Calculations on BaSc2SnO6 (space group R32) with rigid-ion Morse (force field) yield a cell volume per atom of 13 A^3/atom.
With DFT (PBEsol), we obtain for GeSnO4 (space group Cmmm) a cell volume per atom of 11 A^3/atom.
With DFT (PBEsol), we obtain for Gd2Pd2Pb (space group P4/mbm) a cell volume per atom of 22 A^3/atom. Experimentally, Gd2Pd2Pb (P4/mbm) has a volume of 22.54 Å³/atom (diffraction).
With DFT (r2SCAN), we obtain for HfZr3Nb2N6 (space group P3m1) (+1% biaxial strain in the (0001) plane) a cell volume per atom of 12 A^3/atom.
With DFT (PBEsol), we obtain for GeSnSSe (space group #160) ((0001)-plane biaxial strain: +1%) a cell volume per atom of 23 A^3/atom.
With PET-OMat-S (machine-learned potential), we obtain for Ba2InNbO6 (barium indium niobate) (space group #123) a cell volume per atom of 15 A^3/atom.
With DFT (r2SCAN), we obtain for InGa5As5Sb (space group #156) ((0001)-plane biaxial strain: -1.2%) a cell volume per atom of 24 A^3/atom.
Calculations on MnOsPtGa (space group #160) ([0001] axis strained uniaxially by +3%) with PET-OMat-S (machine-learned potential) yield a cell volume per atom of 15 A^3/atom.
Calculations on MnSiN2 (manganese silicon nitride) (space group #33) with DFT (PBEsol) yield a cell volume per atom of 10 A^3/atom. In experiments on it, the volume is 10.89 Å³/atom (diffraction).
Calculations on NaAuC2N2 (space group #148) ((0001)-plane biaxial strain: +1%) with DFT (r2SCAN) yield a cell volume per atom of 17 A^3/atom.
Calculations on vacancy-ordered double perovskite Rb2SnCl6 (space group Fm-3m) with SevenNet-l3i5+D3(BJ) (machine-learned potential) yield a cell volume per atom of 29 A^3/atom. Measurements on it find a volume of 28.94 Å³/atom (diffraction).
Calculations on Hf3ZrCAs3 (space group #38) with DFT (PBE) yield a cell volume per atom of 18 A^3/atom.